Calculated properties

cubic B6Co21Ga2 (Fm-3m), at 2 GPa; GGA-PBEsol; volume: 9.5 Å³ per atom
Ca3Ga3Si2TaO14 (P321); MACE-MPA-0 (machine-learned potential); volume: 12.8 Å³ per atom [experiment: volume = 12.34 Å³/atom (293 K, diffraction)]
tetragonal Al2CoCuRh2Ti2 (P-4m2); HSE06 hybrid DFT; volume: 13.6 Å³ per atom
hexagonal Ti (P6/mmm), uniaxial strain ε = +0.5% along [0001]; r2SCAN meta-GGA; volume: 17.1 Å³ per atom [experiment: unstrained Ti (P63/mmc): volume = 17.64 Å³/atom (diffraction)]
InB3N4 (Amm2), -0.75% biaxial strain in the (010) plane; TPSS; volume: 9.9 Å³ per atom
PuH3 (P63/mmc); r2SCAN meta-GGA; volume: 10.4 Å³ per atom
orthorhombic Co2Rh3Ru3 (Pmm2); GGA-PBEsol; volume: 12.7 Å³ per atom
monoclinic Al2GaGeRhSc3Sn (Pm); r2SCAN meta-GGA; volume: 18.3 Å³ per atom
tetragonal SbY (P4/mmm); HSE06 hybrid DFT (remark: doubtful: it relaxed to a cell whose proportions differ from the given one's by over 8%); volume: 26.6 Å³ per atom [experiment: SbY (Fm-3m): volume = 29.28 Å³/atom (diffraction)]
trigonal STe5Zn6 (P3m1), (10-10) plane strained biaxially by +3%; HSE06 hybrid DFT; volume: 28.5 Å³ per atom
monoclinic C3S2Ti6 (C2/m), (100) plane strained biaxially by +1%; r2SCAN meta-GGA; volume: 13.4 Å³ per atom
rhombohedral GdNaSe2 (R-3m); PET-OMat-S (machine-learned potential); volume: 26.6 Å³ per atom
tetragonal FeGaO4 (I41md), (001) plane strained biaxially by -1.6%; CHGNet 0.3.0 (machine-learned potential); volume: 10.2 Å³ per atom
Sc4ZrN5 (I4/m), -1% biaxial strain in the (100) plane; PET-MAD-S 1.6 (machine-learned potential); volume: 11.3 Å³ per atom
SrTl2Se2O8 (R-3m); HISS+SOC; volume: 16.7 Å³ per atom
Pd6Cu2B (Fm-3m); WC; volume: 13.6 Å³ per atom